Q: What does MS2 give for TiVO4 [Pmc21] (+1.5% biaxial strain in the (001) plane)?
A: The largest atomic spin magnetic moment is 1.044 Bohr magnetons.

Task: estimate the DFT-HSE06 result for TlMnF6 [R-3].
Answer: largest atomic spin magnetic moment 3.142 Bohr magnetons

Task: estimate the TM result for BaSrLuFeO6 [F-43m].
Answer: largest atomic spin magnetic moment 2.330 Bohr magnetons

Task: estimate the mTASK result for MnSe [P-3m1] (+2% biaxial strain in the (0001) plane, other dimensions held).
Answer: largest atomic spin magnetic moment 4.552 Bohr magnetons

Q: What does DFT-r2SCAN give for tetragonal cobalt oxyfluoride [P4_12_12] (on the lattice of TiOF)?
A: The largest atomic spin magnetic moment is 2.989 Bohr magnetons, the electronic DOS in a window of about ±0.4 eV centered on the Fermi energy is 0.313 states/eV per atom and the spin polarization around the Fermi energy is 7.18 %.

When unstrained Mn2O3 (Pbca) is measured, the ordered moment is 3.1 μB (for Mn, 2 K, neutron powder diffraction).
Task: estimate the DFT-PBEsol result for rhombohedral manganese sesquioxide [R-3] (-3% biaxial strain in the (0001) plane, other dimensions held).
Answer: largest atomic spin magnetic moment 4.494 Bohr magnetons and mean biaxial stress (tension positive) -4.396 GPa

Task: estimate the LDA+U+SOC result for K2PuCl6 [C2/m].
Answer: largest atomic spin magnetic moment 3.681 Bohr magnetons and maximum absolute site-resolved orbital moment m_orb 4.301 Bohr magnetons

Task: estimate the DFT-HSE06 result for orthorhombic CsNpAgS3 [Cmcm] (+2.4% biaxial strain in the (001) plane).
Answer: largest atomic spin magnetic moment 2.937 Bohr magnetons

Q: What does DFT-HSE06 give for Ti3Au2In [P4/mmm] (remark: doubtful)?
A: The largest atomic spin magnetic moment is 0.870 Bohr magnetons.

Q: What does r²SCAN+rVV10 give for monoclinic NiAlCl6 [C2/m] (+4.5% biaxial strain in the (100) plane)?
A: The largest atomic spin magnetic moment is 0.904 Bohr magnetons, the strain-induced change in total energy is 23.18 meV atom⁻¹ and the mean biaxial stress (tension positive) is 3.821 GPa.

Task: estimate the DFT-r2SCAN result for trigonal KV2Br6 [P-31m] (spins alternating (11-20) planes).
Answer: largest atomic spin magnetic moment 2.305 Bohr magnetons and total energy referenced to the ferromagnetically initialised calculation -2.27 meV per V atom

Q: What does HISS give for monoclinic FeNb2S6 [Cm] (Cm order with 56% unlike pairs)?
A: The largest atomic spin magnetic moment is 1.900 Bohr magnetons.

Q: What does HSE06+D3(BJ) give for V2Sn3S6Se4 [P3m1]?
A: The largest atomic spin magnetic moment is 1.630 Bohr magnetons.

Task: estimate the HSE12s result for trigonal Pu2O2Te [P-3m1].
Answer: largest atomic spin magnetic moment 4.346 Bohr magnetons

Q: What does r²SCANh give for monoclinic Cu2NiO2 [C2/c] (spins up-up-down-down)?
A: The largest atomic spin magnetic moment is 1.618 Bohr magnetons.

Q: What does DFT-r2SCAN give for trigonal MgMoF6 [P-31c] (-1.6% biaxial strain in the (0001) plane)?
A: The largest atomic spin magnetic moment is 1.288 Bohr magnetons, the strain-induced change in total energy is 1.226 meV atom⁻¹ and the mean biaxial stress (tension positive) is -0.999 GPa.